SnPbGe2 (R3m) was studied in PBE+D3(BJ), where its N(E) within ~0.2 eV of EF equals 0.126 states/eV per atom.
Within AM05, V(P)⁰ in KSbP₂S₇ (C2, monoclinic) (33-atom cell) is found to have a calculated width of the largest electronic gap close to EF of 1.150 eV and a calculated HOMO-LUMO gap of 0.201 eV.
The (100) surface of β-gallium oxide (17.9 Å film) was studied in PBEsol+D3(BJ) (remark: doubtful: it includes the strain energy of another functional's geometry), where its surface energy per unit area equals 1.0 J/m2.
Cd₂ZnMg₃S₃Se₃ (P31m, trigonal) was studied in DFT-PBEsol, where its longitudinal acoustic velocity (polycrystalline average) equals 4.473 km/s, its aggregate shear-wave velocity VS equals 2.106 km/s and its Debye temperature derived from elastic moduli equals 243.5 K.
Within DFT-PBE, Cl(O) (site 3 of 4) in Ti₃HfO₈ (P2/m, monoclinic) (12.5% Cl) is found to have a net spin magnetic moment per cell of 0.996 Bohr magnetons and a maximum site-projected spin moment of 0.310 Bohr magnetons.
Within DFT-PBEsol, the (112̄0) surface of Al₂GaIn₂As₅ (R3m, rhombohedral) (4.1 Å film) is found to have an average distance from each atom to its closest neighbor of 2.460 Å, a z_max − z_min of the slab's atomic positions of 2.886 Å and a shortest interatomic distance d_min of 2.398 Å.
The (110) surface of Mo₃W₄ (I4/mmm, tetragonal) (6.7 Å film) was studied in DFT-PBEsol, where its electron work function equals 4.9 eV.
Within DFT-PBEsol, anti-CdI2-type dititanium oxide (P3̄m1, trigonal) (remark: doubtful: it includes the strain energy of another functional's geometry) is found to have a formation energy per atom of -1.9 eV/atom.
A nanosheet of Bi₂Sb₂Se₃Te₃ (C2/m, monoclinic) (2 layers) was studied in r2SCAN+D4, where its E_vac − E_CBM equals 4.6 eV.
Within DFT (LDA), WMoIr₂O₁₀ (Cm, monoclinic) is found to have a V/N of 13 Å3/atom.
Fe(Zn) (next to 2 S and 2 Se) in Zn₃Mg₃S₂Se₄ (P4̄m2, tetragonal) (16.7% Fe) was studied in HSEsol (remark: doubtful), where its calculated width of the largest electronic gap close to EF equals 2.228 eV.
Li(Zn) (site 2 of 3) in Zn₃HgMg₂S₆ (P3m1, trigonal) (1 in 9) was studied in MACE-MPA-0+D3(BJ) (machine-learned potential), where its substitution energy equals -0.2 eV.
Within PBE+D3(BJ), MgCd2Cl6 (P-31m) is found to have a ρ_calc of 3.529 g cm⁻³, an average distance from each atom to its closest neighbor of 2.551 Å, an a of 6.542 Å, a c-axis length of 5.863 Å, a mean bond length at the Mg site for 6-fold coordination of 2.523 Å and a mean bond length at the Cd site for 6-fold coordination of 2.646 Å.
The (11-20) surface of FeNiTe2 (P-3m1) (7.8 Å film) was studied in PBE+rVV10L (remark: doubtful), where its electron work function equals 4.3 eV.
Experiment gives TiO2 (rutile, P42/mnm) a mean surface energy of 2.2 J/m² (anhydrous surface). Within PET-OMat-S (machine-learned potential), the (100) surface of titanium dioxide(B) (C2/m, monoclinic) (5.8 Å film) is found to have a surface energy per unit area of 0.4 J/m2.
The (110) surface of B2 CoAl (Pm-3m) (4.0 Å film) was studied in DFT-PBE, where its surface energy per unit area equals 2.3 J/m2.
ZnMgSe₂ (R3m, rhombohedral) was studied in PBEsol+D3(BJ) (remark: doubtful: it includes the strain energy of another functional's geometry), where its formation energy per atom equals -0.9 eV/atom.
As measured, In (I4/mmm) has a mean surface energy of 0.6 J/m². The (001) surface of In (Fm-3m) (21.1 Å film) was studied in DFT-PBE (remark: doubtful: it includes the strain energy of another functional's geometry), where its surface energy per unit area equals 0.3 J/m2.
V(Mg)⁰ (site 1 of 2) in SnMg₂SiN₄ (I4̄, tetragonal) (32-atom cell) was studied in HSE06@PBE (remark: doubtful), where its calculated width of the largest electronic gap close to EF equals 1.694 eV.
Within DFT-r2SCAN, Si(Ge)⁰ in wurtzite SiGe (P6₃mc, hexagonal) (36-atom cell) is found to have an average outward breathing displacement of the defect's nearest neighbours of -0.034 Å and a maximum host-atom displacement Δr_max of 0.035 Å.
V(O)⁰ (next to 2 Cu and 2 Sn) in Sn₃CuO₄ (Pmm2, orthorhombic) (32-atom cell) was studied in DFT-PBE, where its N(E) within ~0.4 eV of EF equals 0.175 states/eV per atom.
In experiments on bulk TlI (Cmcm), the band gap is 2.8 eV. Within HSE06@PBE, a nanosheet of yellow thallium iodide (4 layers) is found to have a calculated direct gap Eg,dir of 2.692 eV.
Within DFT-PBE, the (001) surface of InCuAu (Cmcm, orthorhombic) (4.5 Å film) is found to have a calculated band-gap energy of 0.0 eV.
Within AM05, the (112̄0) surface of NbCuO₃ (R3̄c, rhombohedral) (10.3 Å film) is found to have an E_vac − E_CBM of 4.6 eV.
Within DFT-HSE06, NbTaLi₂O₆ (R3, rhombohedral) is found to have a calculated width of the largest electronic gap close to EF of 4.925 eV and a calculated HOMO-LUMO gap of 4.925 eV.
In experiments on ZrS2 (P-3m1), the ionisation energy is 6.9 eV (single crystal, (001) face, photoemission threshold). A sheet of ZrS2 (P-3m1) (2 layers) was studied in HSE06@PBE, where its ionization potential (IP) equals 6.9 eV.
AlScY₂N₄ (R3m, rhombohedral) was studied in DFT-PBE, where its calculated HOMO-LUMO gap equals 0.117 eV.
Within PET-OMat-S (machine-learned potential), PtHfSi₂ (Pmn2₁, orthorhombic) is found to have a bulk modulus B of 158 GPa.
The (110) surface of chalcopyrite silver gallium sulfide (I4̄2d, tetragonal) (4.1 Å film) was studied in PBE0@PBE, where its ionization potential (IP) equals 7.5 eV.
The (100) surface of loellingite iron diarsenide (15.8 Å film) was studied in MACE-MPA-0 (machine-learned potential), where its surface energy per unit area equals 1.8 J/m2.
Within PBEsol+D3, a nanosheet of Bi₃SbTe₆ (Cm, monoclinic) (1 layer) is found to have an E_vac − E_CBM of 4.1 eV.
Within DFT-PBEsol, the (112̄0) surface of SnVH (P6̄m2, hexagonal) (4.9 Å film) is found to have a z_max − z_min of the slab's atomic positions of 3.245 Å and a shortest interatomic distance d_min of 1.691 Å.